Computed values

calcium nitride(100) (C2/m), 12.1 Å thin film
functional: PBEsol+D3(BJ)
remark: doubtful: it includes the strain energy of another functional's geometry
surface formation energy: 1.4 J m-2

Rh5ScMg4(110) (P4/mmm), 6.6 Å thin film
functional: r2SCAN meta-GGA
WF: 4.3 eV

AgCu5O2 (Cm)
functional: MACE-MPA-0 (machine-learned potential)
V/N: 12 A^3/atom

calcite-type indium orthoborate
functional: r2SCAN meta-GGA
enthalpy of formation: -2.3 eV per atom

Ag2Au5Pd2, (001)-oriented slab, ~8 Å thick, indexed on the ordered crystal's axes, outermost Au replaced by Hg
functional: r2SCAN meta-GGA
mean density of states in a window of roughly ±0.2 eV centred on EF: 0.290 states/eV per atom

Cd3S2Se (R3), antimony incorporated on the selenium sublattice (SbSe) (site 2 of 2), site fraction 1/4
functional: PBE0
remark: doubtful: a hybrid seldom loses a moment, so this one has probably kept a false state from its start
calculated largest spacing between adjacent energy levels near the Fermi level: 0.931 eV
calculated occupied-unoccupied gap: 0.000 eV
total magnetic moment per cell: 0.000 Bohr magnetons
max. atomic spin moment ms: 0.000 Bohr magnetons

MgAg2GaF7 (Imma), Br substituting for F (next to 1 Ga), 1 in 28
functional: GGA-PBEsol
energy of substitution: 1.6 eV

Al4AgAu3La2 (P-4m2), neutral lanthanum monovacancy (VLa), calculated in a cell of 30 atoms
functional: r2SCAN meta-GGA
mean density of states in a window of roughly ±0.4 eV centred on EF: 0.494 states/eV per atom

Al8GaInP8Sb2 (C2)
functional: HSE06 hybrid DFT
calculated E_gap: 1.1 eV

Rh3Nb2Mg(101) (P4/mmm), 11.2 Å thin film
functional: vdW-DF3-opt2
calculated E_gap: 0.0 eV

kagome-staircase nickel orthovanadate, titanium incorporated on the vanadium sublattice (Ti_V), site fraction 1/4
functional: MS1
total magnetic moment per cell: 11 Bohr magnetons
max. atomic spin moment ms: 1.636 Bohr magnetons

In2ScYN4 (P4mm)
functional: HSE06 hybrid DFT
calculated largest spacing between adjacent energy levels near the Fermi level: 1.612 eV
calculated occupied-unoccupied gap: 1.612 eV

IGZO (R3m)
functional: DSH
calculated largest spacing between adjacent energy levels near the Fermi level: 4.340 eV
calculated occupied-unoccupied gap: 4.340 eV
expt.: InGaZnO4 (R-3m): band gap = 3.27 eV (powder, optical gap)

Bi4Y5Se(110) (I4/m), 13.7 Å thin film
functional: GGA-PBEsol
surface formation energy: 0.9 J m-2

SrAu2AgZn2 (P-3m1), neutral Sr vacancy, 36-atom cell, from the pure elements
functional: BLYP
remark: doubtful: it includes the strain energy of another functional's geometry
ΔEf: 3.4 eV

NiCo8Zr3 (Cm), neutral zirconium-on-cobalt antisite defect (ZrCo) (site 1 of 4), 36-atom supercell, referenced to the pure elements
functional: r2SCAN meta-GGA
ΔEf: 0.9 eV

Ni3CoZr4Si4 (Pm)
functional: PET-OMat-S (machine-learned potential)
V/N: 15 A^3/atom

GaHgTeI, neutral mercury-on-iodine antisite defect (HgI) in a sheet, calculated in a cell of 36 atoms
functional: GGA-PBEsol
remark: doubtful
WF: 4.0 eV

RuRh2Pt (I-4m2), neutral Pt-on-Rh antisite (site 1 of 2), 32-atom cell
functional: GGA-PBEsol
mean density of states in a window of roughly ±0.4 eV centred on EF: 1.210 states/eV per atom

ZnCd3S2Se2 (Amm2)
functional: GGA-PBEsol
lattice constant a: 3.927 Å
b lattice parameter: 10.54 Å
c-axis lattice parameter: 8.203 Å
density: 6.112 g/cm³
average nearest-neighbour interatomic distance: 2.488 Å
minimum interatomic distance: 2.426 Å

Au2Ca3Sr4 (C2/m)
functional: HISS
calculated E_gap: 0.0 eV

GaAgLa4 (P4/mcc)
functional: HSE06 hybrid DFT
mean density of states in a window of roughly ±0.4 eV centred on EF: 1.076 states/eV per atom

Sn2GeSiO8 (C2)
functional: GGA-PBEsol
mean interatomic distance between tin and its 4 nearest neighbouring atoms: 1.956 Å

HfY4N5(110) (I4/m), 21.3 Å thin film
functional: PET-OMAD-S (machine-learned potential)
surface formation energy: 1.7 J m-2